DFT results

Calculations on the (110) surface of Ni2Ge3O8 [C2/m] (14.6 Å film) with vdW-DF2 yield a calculated band-gap energy of 0.5 eV.
With hybrid DFT (HSE06), we obtain for Y4SiPSe2 [P2/m] a calculated band-gap energy of 0.0 eV.
Calculations on the (100) surface of EuCuGa3 [I4mm] (6.3 Å film) with DFT-PBEsol (remark: not the ground state) yield a calculated band-gap energy of 0.0 eV.
With DFT (LDA), we obtain for Ge₅Si₄C [R3m, rhombohedral] a calculated band-gap energy of 0.0 eV.
Calculations on YIr₄Ga₆(001) surface [I4̄2m, tetragonal] (13.8 Å film) with hybrid DFT (HSE06) yield a calculated band-gap energy of 0.0 eV.
With DFT (r2SCAN), we obtain for Mn₅CuGe₂ [Amm2, orthorhombic] a calculated band-gap energy of 0.0 eV.
With hybrid DFT (HSE06), we obtain for AlP₃(0001) surface [R3̄m, rhombohedral] (9.1 Å film) a calculated band-gap energy of 1.0 eV.
Calculations on the (11-20) surface of 1T-PdSe2 [P-3m1] (3.8 Å film) with PBEsol+DMFT yield a calculated band-gap energy of 0.0 eV. In the lab, bulk PdSe2 (layered pentagonal, Pbca) shows a band gap of 0.49 eV (300 K, photoconductor spectral response).
With hybrid DFT (HSE06), we obtain for B3N2P [I-4m2] a calculated band-gap energy of 2.2 eV.
Calculations on the (110) surface of TiAuAl [I4mm] (8.3 Å film) with DFT (r2SCAN) yield a calculated band-gap energy of 0.0 eV.
Calculations on ordered Ta₂NbMo₀.₅W₀.₅Co₂ [Amm2, orthorhombic] with AM05 yield a calculated band-gap energy of 0.0 eV.
With vdW-DF2, we obtain for the (110) surface of Sr5Ca [P4/mmm] (13.1 Å film) a calculated band-gap energy of 0.0 eV.
Calculations on ordered AgAlS₀.₅Te₁.₅ [C2, monoclinic] with hybrid DFT (HSE06) yield a calculated band-gap energy of 2.2 eV.
With hybrid DFT (HSE06), we obtain for arsenopyrite-type FeAsSe(001) surface (10.8 Å film) a calculated band-gap energy of 1.2 eV. When bulk FeAsSe (arsenopyrite type, P21/c) is measured, the band gap is 0.6 eV (ceramic, thermal gap, from resistivity at 600-900 K, resistivity vs temperature).
With hybrid DFT (HSE06), we obtain for Mg₃Gd(110) surface [Fm3̄m, cubic] (7.7 Å film) (remark: not the ground state) a calculated band-gap energy of 0.0 eV.
With HLE17, we obtain for SrHN [I4mm, tetragonal] a calculated band-gap energy of 2.7 eV.
With hybrid DFT (HSE06), we obtain for Ta₂RuSi₂(001) surface [C2/m, monoclinic] (7.9 Å film) a calculated band-gap energy of 0.0 eV.
With hybrid DFT (HSE06), we obtain for Sc₂InN₃ [Pmmn, orthorhombic] a calculated band-gap energy of 2.0 eV.
Calculations on Ag₂CdSiSeTe₃(010) surface [Cm, monoclinic] (4.4 Å film) with DFT-PBEsol yield a calculated band-gap energy of 1.6 eV.
With PBEsol+DMFT, we obtain for Ti₈ZnSb₂ [C2/m, monoclinic] a calculated band-gap energy of 0.0 eV.
With HSEsol, we obtain for ScPtIn₂(001) surface [Cmcm, orthorhombic] (15.1 Å film) a calculated band-gap energy of 0.0 eV.
With DFT (r2SCAN), we obtain for MgFeF₄(001) surface [C2/c, monoclinic] (3.6 Å film) a calculated band-gap energy of 1.5 eV.
Calculations on a (110) thin film of Mn₂CoZn (about 8 Å thick, with Mg for the outermost Zn) with hybrid DFT (HSE06) yield a calculated band-gap energy of 0.0 eV.
With HSE06+D3(BJ), we obtain for an ultrathin sheet of TiTe [P4/nmm, tetragonal] (2 layers) a calculated band-gap energy of 0.0 eV.